Calculated properties

[PBEsol] Ti3AlN4 in #221: DOS near E_F (about ±0.2 eV) = 0.375 states/eV per atom
[r2SCAN] CdSc4Te7 in #164: hole eff. mass (directional harmonic avg.) = 0.290 m0
[PBEsol] Fe3Mn6GeSi2 in P-3m1, -2.25% biaxial strain in the (0001) plane, other dimensions held: mean NN distance = 2.358 Å, minimum first-shell distance around Mn = 2.354 Å, longest Mn–X distance (X = first-shell neighbor) = 2.790 Å
[PET-OMAD-S (machine-learned potential)] K4AgAuSbAs in #8, ε_biax = -0.75% in the (001) plane: volume = 30.6 Å³ per atom
[PET-OMat-S+D3(BJ) (machine-learned potential)] InSbNi2O6 in #146, -3% (0001) biaxial strain, out-of-plane dimension fixed: energy difference ΔE with respect to the unstrained lattice = 28.57 meV per atom, average in-plane normal stress (+ tensile, − compressive) = -14.42 GPa
[PBEsol] Al5P3As2 in #160, with the lattice vectors of Ga5P3As2: mean NN distance = 2.378 Å, mean bond length between the Al site and its 4 nearest neighbours = 2.393 Å
[PBE] LiCaGaAs2 in #156 (remark: without LO-TO splitting): highest-frequency Γ mode without LO–TO splitting = 370 1/cm
[TASK] PbZnNCl in #156, ε_biax = +1.5% in the (0001) plane: calculated electronic band gap = 2.73 eV
[r2SCAN] wurtzite SiGe, uniaxial strain ε = -1.2% along [0001] (remark: without LO-TO splitting): highest-frequency Γ mode without LO–TO splitting = 420 1/cm [experiment: Si0.5Ge0.5 (diamond-type random alloy, Fd-3m): highest zone-centre phonon = 490 cm⁻¹ (film, 300 K, Raman scattering)]
[PET-OMAD-S+D3(BJ) (machine-learned potential)] BiCu3S3 in #148, ε_biax = -0.8% in the (0001) plane: volume = 17.0 Å³ per atom [experiment: unstrained BiCu3S3 (P212121): volume = 19.26 Å³/atom (diffraction)]
[PBEsol] Li2La2Ti3O10 in I4/mmm, at 4 GPa: unit-cell edge length a = 3.823 Å, length of lattice vector c = 25.55 Å, mass density = 5.293 g cm⁻³, mean NN distance = 1.961 Å [experiment: Li2La2Ti3O10 (I4/mmm) at ambient pressure: a = 3.83, c = 26.56 Å (powder X-ray diffraction)]
[PBEsol] SnGeSe2 in #8: ΔE_f = -0.34 eV/atom